Simulation summary

Task: estimate the PET-OMat-S (machine-learned potential) result for CeYCo$_4$Si$_4$ (space group C2/m) (remark: without LO-TO splitting).
Answer: highest zone-center phonon frequency 388 cm-1

Task: estimate the DFT (PBE) result for Ti2NbTaSi4 (space group Pmmm) (-0.8% biaxial strain in the (010) plane).
Answer: lattice constant a 3.548 Å, lattice constant b 4.582 Å, lattice constant c 7.478 Å, density 6.583 g/cm³, mean distance to the nearest neighbour 2.559 Å and shortest distance from Si to its first shell of neighbours 2.541 Å

Task: estimate the r2SCAN+rVV10 result for CoPtNi$_2$Al$_4$ (space group I4/mmm) (-1.5% biaxial strain in the (001) plane).
Answer: density of states within about 0.2 eV of the Fermi level 0.338 states/eV per atom, spin polarisation near the Fermi level -12.69 % and largest spin moment on one atom 1.362 μB

Q: What does PET-MAD-S 1.6+D3(BJ) (machine-learned potential) give for Zn3S2Se (space group C222) (-2.4% uniaxial strain along [010])?
A: The volume is 18.1 Å³/atom.

Q: What does revPBE+D3(BJ) give for RbCuO (space group I4/mmm) (started as I-4m2)?
A: The volume is 21.4 Å³/atom.
Experimentally, it has a volume of 22.04 Å³/atom (diffraction).

Task: estimate the DFT-LDA result for IrTe2 (space group P-3m1).
Answer: volume 23.5 Å³/atom
In the lab, IrTe2 (C2) shows a volume of 23.77 Å³/atom (100 K, diffraction).

Task: estimate the DFT (PBE) result for Sn$_3$Si$_2$GeS$_{12}$ (space group P2) (at 2.5 GPa).
Answer: mean electronic relative permittivity 7.181 and long-wavelength refractive index (mean over directions) 2.680

Q: What does DFT (PBEsol) give for YSc$_4$AlN$_6$ (space group P4mm)?
A: The lattice constant a is 3.189 Å, the lattice constant c is 13.44 Å, the density is 4.615 g/cm³, the mean distance to the nearest neighbour is 2.142 Å, the shortest distance from Sc to its first shell of neighbours is 2.052 Å and the longest distance from Sc to its first shell of neighbours is 2.277 Å.

Q: What does DFT (PBE) give for Pb2TiCrO6 (space group P4/mmm)?
A: The formation energy is -1.87 eV/atom.

Task: estimate the revPBE result for CoAl$_4$ (space group I4/m) (remark: doubtful: it includes the strain energy of another functional's geometry).
Answer: formation energy -0.15 eV/atom
In experiments on CoAl4 (phase not stated), the formation enthalpy is -38.5 kcal/mol, or -0.334 eV/atom (298 K).

Task: estimate the DFT (PBE) result for ScBi3O6 (space group R3).
Answer: formation energy -1.74 eV/atom

Task: estimate the HSE06@PBE result for ordered GeS$_{0.25}$Se$_{0.75}$ (space group Pmc2$_1$) (-2% uniaxial strain along [100]).
Answer: calculated smallest direct gap 1.413 eV

Task: estimate the DFT (r2SCAN) result for Ti$_7$NiSi$_8$ (space group Pm) (-2.25% biaxial strain in the (001) plane).
Answer: density of states within about 0.4 eV of the Fermi level 0.475 states/eV per atom

Q: What does DFT (PBEsol) give for cubic WO$_3$?
A: The energy relative to the P21/c structure is 20.96 meV/atom.

Task: estimate the rSCAN result for Ga2SbCl (space group P-6m2).
Answer: calculated band gap 0.00 eV

Task: estimate the PBEsol+D3 result for BiInSe$_2$Te (space group R3m).
Answer: volume 27.0 Å³/atom